K2Pd3S4 (space group Fmmm)
functional: HSE06 hybrid DFT
theoretical band gap: 2.1 eV

Bi2MgHfO6 (space group R3)
functional: HSE06 hybrid DFT
theoretical band gap: 4.2 eV

Ba3Zr2S7 (space group Cmcm), start: r²SCAN
functional: GW (G₀W₀@r²SCAN)
theoretical band gap: 1.9 eV
observed: Ba3Zr2S7 (P42/mnm): band gap 1.28 eV (single crystal, 295 K, photoluminescence peak)

Lu3O4I (space group Cmcm)
functional: HSE06 hybrid DFT
theoretical band gap: 5.5 eV

ferroelectric NaNO2
functional: G0W0 with spin-orbit coupling
theoretical band gap: 7.1 eV
observed: optical gap 3.14 eV (single crystal, 298 K, approximate, optical absorption edge)

TlAg4VO4 (space group F-43m)
functional: r²SCAN+rVV10
theoretical band gap: 1.5 eV

PbBiU4N4 (space group P4/mmm)
functional: HSE06 hybrid DFT
theoretical band gap: 0.0 eV

BaSr2UO6 (space group Pc)
functional: HSE06 hybrid DFT
theoretical band gap: 4.2 eV

cubic BaSnO3 (space group Pm-3m)
functional: DD-r²SCANH with spin-orbit coupling
theoretical band gap: 3.7 eV
observed: band gap 3.1 eV (perovskite)

YInO3 (space group Pnma)
functional: DD-r²SCANH with spin-orbit coupling
theoretical band gap: 5.3 eV
observed: YInO3 (P63cm): band gap 3.8 eV (powder, diffuse reflectance edge)

ordered LaI2.25Br0.75 (space group P1)
functional: HSE06 hybrid DFT
theoretical band gap: 3.4 eV

Li2CuO2 (space group Immm)
functional: HSE06 hybrid DFT
theoretical band gap: 3.5 eV

RbGe2Cl5 (space group Ama2)
functional: HSE06 hybrid DFT
theoretical band gap: 3.7 eV

Li5AuO4 (space group Fddd)
functional: DD-r²SCANH with spin-orbit coupling
theoretical band gap: 5.3 eV

KCrSe (space group Cmcm)
functional: HSE06 hybrid DFT
theoretical band gap: 2.4 eV

Li3ZnAlS4 (space group P2_1)
functional: r2SCAN meta-GGA
theoretical band gap: 3.8 eV

NaZn2InSe4 (space group R-3m)
functional: HSE06 hybrid DFT
theoretical band gap: 2.1 eV

VZn3Ga3 (space group R-3m)
functional: r2SCAN meta-GGA
theoretical band gap: 0.0 eV

HgF2 (space group P-6m2)
functional: G0W0 with spin-orbit coupling
theoretical band gap: 2.2 eV

NaAuF4 (space group I4/mcm)
functional: G0W0 with spin-orbit coupling
theoretical band gap: 6.2 eV

Cs2LiPO4 (space group Cmc2_1)
functional: HSE06 hybrid DFT
theoretical band gap: 6.3 eV

chalcopyrite ZnSiP2
functional: DD-RSH-CAM with spin-orbit coupling
theoretical band gap: 2.0 eV
observed: band gap 2.1 eV (chalcopyrite, earlier experiments on single crystals)

LiBeAsO3 (space group P-1)
functional: HSE06 hybrid DFT
theoretical band gap: 5.1 eV

BaAg2Se2 (space group I4/mmm)
functional: HSEsol
theoretical band gap: 1.5 eV

Ba2HfSe4 (space group Cmce)
functional: r²SCAN+D3
theoretical band gap: 1.4 eV

CoAlO(AsO4) (space group C2/c)
functional: HSE06 hybrid DFT
theoretical band gap: 4.1 eV

NaB2F7 (space group C2)
functional: HSE06 hybrid DFT
theoretical band gap: 10.6 eV

Cs2ThO3 (space group C2/m)
functional: DD-r²SCANH with spin-orbit coupling
theoretical band gap: 4.9 eV

Tl3ZnBr5 (space group I4/mcm)
functional: r²SCAN+rVV10
theoretical band gap: 3.2 eV

Li3Sc3Te2O12 (space group R3)
functional: HSE06 hybrid DFT
theoretical band gap: 5.3 eV

KMn2CuP2 (space group I4/mmm)
functional: r2SCAN meta-GGA
theoretical band gap: 0.9 eV

Mg5Se4I2 (space group P-3m1)
functional: r²SCAN+rVV10
theoretical band gap: 2.5 eV